Simulation summary

compound	symmetry	functional	cell volume per atom [Å³ per atom]	experiment
BaY₂GeN₄	Cmcm	r2SCAN meta-GGA	15	-
AmCl₄	P1̄	r2SCAN+rVV10	28	-
AgTi(SO₄)₂	C2/m	r2SCAN+U	13	-
EuGdH₄	P4/mmm	r2SCAN meta-GGA	13	-
La2PH3	P-3m1	r2SCAN meta-GGA	16	-
Na₂NpI₈	C2/m	r2SCAN+rVV10	43	-
Li₃Sc₃RhO₈	R3̄m	r2SCAN meta-GGA	11	-
WCo₄Ni₁₅	P4/mmm	r2SCAN meta-GGA	11	-
Ru₂AlSn	Fm3̄m	r2SCAN meta-GGA	15	-
ScCu₂Zn₅	Immm	r2SCAN meta-GGA	15	-
MgRh2Al	Fm-3m	r2SCAN meta-GGA	14	-
LiGaSi₂O₆	C2/c	r2SCAN meta-GGA	10	volume 10.13 Å³/atom (diffraction)
TiPd₅Al₄	P4/mmm	r2SCAN meta-GGA	14	-
Ti₄V₂Si₃C₃	C2/c	r2SCAN meta-GGA	12	-
W2Rh9Cu	P4/mmm	r2SCAN meta-GGA	14	-
Fe6NiRh5	Immm	r2SCAN meta-GGA	13	-
Mg8Zn2Ga	C2/m	r2SCAN meta-GGA	20	-
Cs₃CoO₂	Pnma	r2SCAN+rVV10	27	-
Y₂ZnAl₃	Fmmm	r2SCAN meta-GGA	21	-
Sr₆Pt₂Au	P3̄1m	r2SCAN meta-GGA	39	-
Pd2NiSn	P4/mmm	r2SCAN meta-GGA	15	-
IrTe₇Br₇	P1̄	r2SCAN+rVV10	31	-
Sc3InO	Imma	r2SCAN meta-GGA	18	-
CsLa₂Cl₈	Cmmm	r2SCAN+rVV10	30	-